{"compound": "VMo7", "space_group": "P4/mmm", "system": "Fe substituting for Mo (site 2 of 4), 1 in 28", "method": "r²SCAN", "substitution energy [eV]": 0.81}
{"compound": "PdCu4", "space_group": "C2/m", "system": "(010) surface, 3.7 Å film", "method": "MEAM (force field)", "surface energy [J/m²]": 1.42}
{"compound": "Al2 In1 Zn2 (100) surface", "space_group": "I4/mmm", "system": "slab thickness = 4.0 Å", "method": "r²SCAN", "mean distance to the nearest neighbour [Å]": 2.581, "distance between the film's outermost nuclei [Å]": 2.344, "shortest distance between two atoms [Å]": 2.478}
{"compound": "Ruddlesden-Popper Sr₂TiO₄", "space_group": "I4/mmm", "method": "HSE", "theoretical widest gap near the Fermi level [eV]": 3.499, "theoretical gap between filled and empty levels [eV]": 3.499, "measured": "optical gap = 3.46 eV (from a Tauc plot for an indirect gap, at an unstated temperature, by diffuse reflectance, on a powder)"}
{"compound": "Ge3 Ti4 V1", "space_group": "I4/mcm", "method": "MVS", "density of states within about 0.4 eV of the Fermi level [states/eV per atom]": 0.792}
{"compound": "spinel CdIn₂O₄", "space_group": "Fd3̄m", "system": "Bi-on-In substitution, substituted fraction x = 1/8", "method": "HSE", "theoretical widest gap near the Fermi level [eV]": 1.506, "theoretical gap between filled and empty levels [eV]": 1.506}
{"compound": "MgPd2Cu", "space_group": "Fm-3m", "method": "r²SCAN", "formation energy [eV per atom]": -0.48}
{"compound": "Hf1 S1 Se3 Sn1", "space_group": "Pm", "method": "HSE06+D3(BJ)", "remark": "doubtful: it includes the strain energy of another functional's geometry", "formation energy [eV per atom]": -0.99}